Simulation summary

r2SCAN meta-GGA predicts that the (010) surface of Y2CrMnO6 in P21/c (8.5 Å film) (remark: not the ground state) has a computed electronic band gap of 0.90 eV. DFT (PBEsol) gives the Ge1 K1 Te3(001) surface in P-1 (19.6 Å thick layer) a computed electronic band gap of 0.39 eV. HSE06+D3 gives an ultrathin sheet of Mo2 S10 Sn2 W1 in Cm (N = 2 layers) a computed electronic band gap of 0.81 eV. r²SCAN+D4 gives a sheet of In2TeSe in Cm (1 layer) a computed electronic band gap of 1.79 eV. r²SCAN+rVV10 gives the Al2 Cu3 Hf2 Ni1(11-20) surface in P3m1 (6.2 Å thick layer) a computed electronic band gap of 0.00 eV. HSEsol predicts that the C4 O1 Ti5(001) surface in Immm (15.2 Å thick layer) has a computed electronic band gap of 0.00 eV. HSE06 hybrid DFT gives the Ge1 Mg1 O6 Y2(11-20) surface in R-3 (5.4 Å thick layer) a computed electronic band gap of 4.78 eV. r2SCAN meta-GGA predicts that a (10-10) film of Ta2W9Mo (about 8 Å thick ({211} on the underlying cubic axes), with Re for the outermost W) has a computed electronic band gap of 0.00 eV. r2SCAN meta-GGA predicts that a (100) film of Ca2Ni2Ge (about 9 Å thick (on the ordered crystal's own axes), with Ba for the outermost Ca) has a computed electronic band gap of 0.00 eV. HISS predicts that the Ge6 Ta1 Ti2(001) surface in C222 (6.7 Å thick layer) has a computed electronic band gap of 0.00 eV. HSE06+D3 gives an ultrathin sheet of Hf1 Se2 in R-3m (1 ML) a computed electronic band gap of 1.30 eV. Measurements on bulk Hf1 Se2 (P-3m1) find a band gap of 1.1 eV. HSE12 gives the ordered PbSe0.5Te0.5(100) surface in Pmmn (17.7 Å thick layer) a computed electronic band gap of 1.19 eV. Measurements on bulk PbSe0.5Te0.5 (alloy, Fm-3m) find a band gap of 0.3 eV (300 K, optical gap). HSE06 hybrid DFT gives Sb5 Se1 Y6 in C2/m a computed electronic band gap of 0.00 eV. HSEsol gives Ge2 Si2 Ti5 W1 in Cmmm a computed electronic band gap of 0.00 eV. HSE06 hybrid DFT gives the Co3 Cu1(110) surface in P4/mmm (3.5 Å thick layer) a computed electronic band gap of 0.00 eV. BLYP predicts that the (110) surface of OsRuP4 in P2/m (12.6 Å film) has a computed electronic band gap of 0.00 eV.